Simulation summary

## antifluorite Be2C
r²SCAN results
a: 4.321 Å
calculated density: 2.473 g/cc
mean nearest-neighbor separation: 1.871 Å
experimental value: a = 4.342 Å (fluorite type), density = 2.42 g/cm³

## Ag2ZnSiS4 (Pc)
HSE06 results
a: 6.438 Å
unit-cell parameter b: 6.599 Å
lattice parameter c: 10.20 Å
calculated density: 4.303 g/cc
mean nearest-neighbor separation: 2.261 Å
lattice angle β of the conventional cell: 128.8 degrees
experimental value: density = 4.366 g/cm³ (monoclinic, calculated from X-ray cell)

## UPt2Ge2 (P4/nmm)
PBEsol results
a: 4.255 Å
lattice parameter c: 9.971 Å
calculated density: 14.23 g/cc
mean nearest-neighbor separation: 2.599 Å
experimental value: a = 4.33, c = 9.752 Å (CaBe2Ge2 type)

## RbCoGaF6 (P312)
r²SCAN results
a: 5.276 Å
lattice parameter c: 6.066 Å
calculated density: 3.726 g/cc
mean nearest-neighbor separation: 2.017 Å

## AsCl3 (R-3)
HSE06+D3 results
a: 6.921 Å
lattice parameter c: 19.89 Å
calculated density: 2.189 g/cc
mean nearest-neighbor separation: 2.185 Å
distance from arsenic to the closest atom in its first coordination shell: 2.185 Å
maximum first-shell bond length around arsenic: 2.185 Å

## Na2HCl (P4/mmm)
HSE06 results
a: 3.823 Å
lattice parameter c: 5.392 Å
calculated density: 1.738 g/cc
mean nearest-neighbor separation: 2.696 Å

## Co5Al (P-62m), at 8 gigapascals
PBEsol results
a: 4.245 Å
lattice parameter c: 3.975 Å
calculated density: 8.609 g/cc
mean nearest-neighbor separation: 2.433 Å
distance from aluminum to the closest atom in its first coordination shell: 2.451 Å
maximum first-shell bond length around aluminum: 2.456 Å

## PbSn4HgSe6 (P2/m), (010) in-plane biaxial strain of +3%
r²SCAN results
a: 7.578 Å
unit-cell parameter b: 4.138 Å
lattice parameter c: 10.69 Å
calculated density: 6.720 g/cc
mean nearest-neighbor separation: 2.939 Å
distance from lead to the closest atom in its first coordination shell: 3.049 Å

## Sr2Mg2AgAu3Zn2 (C2)
r²SCAN results
a: 6.030 Å
unit-cell parameter b: 12.31 Å
lattice parameter c: 6.044 Å
calculated density: 7.813 g/cc
mean nearest-neighbor separation: 2.761 Å
lattice angle β of the conventional cell: 93.92 degrees

## C5FeO5 (C2/c), at 1 gigapascals
HSE06+D3 results
a: 11.41 Å
unit-cell parameter b: 6.565 Å
lattice parameter c: 9.025 Å
calculated density: 2.026 g/cc
mean nearest-neighbor separation: 1.201 Å
distance from carbon to the closest atom in its first coordination shell: 1.141 Å
experimental value: C5FeO5 (C2/c): a = 11.71, b = 6.8, c = 9.28 Å (X-ray diffraction, on the paper's own axes)

## NaCl-type YS
r²SCAN results
a: 5.525 Å
calculated density: 4.764 g/cc
mean nearest-neighbor separation: 2.763 Å
experimental value: a = 5.466 Å (NaCl type), density = 4.95 g/cm³

## orthorhombic SiS2, (010) in-plane biaxial strain of -1.5%
HSE06+D3 results
a: 5.480 Å
unit-cell parameter b: 10.28 Å
lattice parameter c: 5.451 Å
calculated density: 1.995 g/cc
mean nearest-neighbor separation: 2.120 Å
distance from silicon to the closest atom in its first coordination shell: 2.120 Å
experimental value: SiS2 (Ibam): a = 5.564 Å (structure determination, on the paper's own axes); unstrained SiS2 (orthorhombic, Ibam): density = 2.02 g/cm³

## Ru3CoAl4 (I4/mmm), (110) in-plane biaxial strain of +1%
r²SCAN results
a: 4.168 Å
lattice parameter c: 11.95 Å
calculated density: 7.521 g/cc
mean nearest-neighbor separation: 2.554 Å
distance from aluminum to the closest atom in its first coordination shell: 2.547 Å
maximum first-shell bond length around aluminum: 3.047 Å

## SrV2MoO8 (C2/m), (010) in-plane biaxial strain of -1.5%
r²SCAN results
a: 9.461 Å
unit-cell parameter b: 5.632 Å
lattice parameter c: 6.657 Å
calculated density: 3.871 g/cc
mean nearest-neighbor separation: 1.799 Å
distance from molybdenum to the closest atom in its first coordination shell: 1.945 Å

## ZnPd2In (Fm-3m)
PBEsol results
a: 6.284 Å
calculated density: 10.52 g/cc
mean nearest-neighbor separation: 2.721 Å
shortest interatomic distance involving Pd: 2.721 Å

## NbW3S3Se5 (P3m1)
r²SCAN+D3(BJ) results
a: 3.283 Å
lattice parameter c: 25.50 Å
calculated density: 7.922 g/cc
mean nearest-neighbor separation: 2.495 Å
distance from tungsten to the closest atom in its first coordination shell: 2.423 Å
maximum first-shell bond length around tungsten: 2.534 Å

## Mg3MnO4 (Cmmm)
HSE06 results
a: 6.048 Å
unit-cell parameter b: 8.539 Å
lattice parameter c: 3.008 Å
calculated density: 4.102 g/cc
mean nearest-neighbor separation: 2.112 Å

## Sc2C (P-3m1), at 8 gigapascals
r²SCAN results
a: 3.247 Å
lattice parameter c: 5.464 Å
calculated density: 3.392 g/cc
mean nearest-neighbor separation: 2.245 Å
distance from carbon to the closest atom in its first coordination shell: 2.245 Å
maximum first-shell bond length around carbon: 2.245 Å

## Ga3Al2AsNP3 (C222_1), (001) in-plane biaxial strain of +1%
r²SCAN results
a: 5.367 Å
unit-cell parameter b: 26.36 Å
lattice parameter c: 5.262 Å
calculated density: 3.971 g/cc
mean nearest-neighbor separation: 2.178 Å
distance from arsenic to the closest atom in its first coordination shell: 2.451 Å

## CrRuP (Pnma), at 7.5 gigapascals
r²SCAN results
a: 6.074 Å
unit-cell parameter b: 3.729 Å
lattice parameter c: 6.831 Å
calculated density: 7.902 g/cc
mean nearest-neighbor separation: 2.344 Å
distance from phosphorus to the closest atom in its first coordination shell: 2.264 Å

## ZrPtGe (Pnma)
r²SCAN results
a: 6.694 Å
unit-cell parameter b: 3.988 Å
lattice parameter c: 7.698 Å
calculated density: 11.60 g/cc
mean nearest-neighbor separation: 2.617 Å
distance from germanium to the closest atom in its first coordination shell: 2.533 Å
experimental value: a = 6.658, b = 3.975, c = 7.665 Å (powder XRD, on the paper's own axes)

## C22H18O2 (P-1), at 1 gigapascals
rVV10 results
a: 7.955 Å
unit-cell parameter b: 9.235 Å
calculated density: 1.470 g/cc
mean nearest-neighbor separation: 1.147 Å
distance from carbon to the closest atom in its first coordination shell: 1.085 Å
maximum first-shell bond length around carbon: 1.520 Å
experimental value: C22H18O2 (P-1): a = 8.128, b = 9.465, c = 10.758 Å (single crystal, 100 K, single-crystal X-ray diffraction, on the paper's own axes)

## ordered In0.5Al1.5BN3 (P3m1), at 10 gigapascals
r²SCAN results
a: 2.961 Å
lattice parameter c: 14.71 Å
calculated density: 4.479 g/cc
mean nearest-neighbor separation: 1.723 Å
mean distance d_avg of the 4 nearest atoms from the In site: 2.043 Å

## W2N3 (P6_3/mmc)
r²SCAN+D3(BJ) results
a: 2.888 Å
lattice parameter c: 15.38 Å
calculated density: 12.24 g/cc
mean nearest-neighbor separation: 2.045 Å
distance from tungsten to the closest atom in its first coordination shell: 2.002 Å
maximum first-shell bond length around tungsten: 2.215 Å
experimental value: a = 2.89, c = 15.286 Å

## Ga6AlP6As (R3m), at 3 gigapascals
HSE06 results
a: 3.841 Å
lattice parameter c: 65.86 Å
calculated density: 4.179 g/cc
mean nearest-neighbor separation: 2.345 Å
distance from phosphorus to the closest atom in its first coordination shell: 2.336 Å
maximum first-shell bond length around phosphorus: 2.348 Å

## C4H10N12O8 (C2/c), at 3 gigapascals
r²SCAN+D3(BJ) results
a: 25.67 Å
unit-cell parameter b: 4.365 Å
lattice parameter c: 10.51 Å
calculated density: 2.003 g/cc
mean nearest-neighbor separation: 1.171 Å
distance from oxygen to the closest atom in its first coordination shell: 0.980 Å

## Eu2Zn7Al (P-4m2), +2% strain applied along the [110] axis
PBEsol results
a: 4.217 Å
lattice parameter c: 10.50 Å
calculated density: 7.015 g/cc
mean nearest-neighbor separation: 2.630 Å
distance from aluminum to the closest atom in its first coordination shell: 2.549 Å
maximum first-shell bond length around aluminum: 2.549 Å

## Mg4MnPd5 (P4/mmm)
r²SCAN results
remark: not the ground state
a: 3.040 Å
lattice parameter c: 16.82 Å
calculated density: 7.305 g/cc
mean nearest-neighbor separation: 2.723 Å

## Bi3S3O2 (I4/mmm)
r²SCAN+D3(BJ) results
a: 3.935 Å
lattice parameter c: 42.39 Å
calculated density: 7.639 g/cc
mean nearest-neighbor separation: 2.402 Å
experimental value: a = 3.967, c = 41.285 Å (diffraction)

## C2H8ClN5O (P-1), -3% uniaxial strain along [001]
r²SCAN+D3(BJ) results
a: 6.166 Å
unit-cell parameter b: 6.209 Å
lattice parameter c: 8.482 Å
calculated density: 1.604 g/cc
mean nearest-neighbor separation: 1.139 Å
distance from nitrogen to the closest atom in its first coordination shell: 1.017 Å

## La2GeI2 (R-3m), at 2 gigapascals
rev-vdW-DF2 results
a: 4.381 Å
lattice parameter c: 31.36 Å
calculated density: 5.776 g/cc
mean nearest-neighbor separation: 3.122 Å
distance from iodine to the closest atom in its first coordination shell: 3.253 Å
maximum first-shell bond length around iodine: 3.253 Å
experimental value: La2GeI2 (3-layer polytype, R-3m) at ambient pressure: a = 4.465, c = 32.591 Å (diffraction)

## LaAgOSe (P4/nmm)
PBEsol results
a: 4.090 Å
lattice parameter c: 9.153 Å
calculated density: 7.412 g/cc
mean nearest-neighbor separation: 2.550 Å
experimental value: a = 4.125, c = 9.3 Å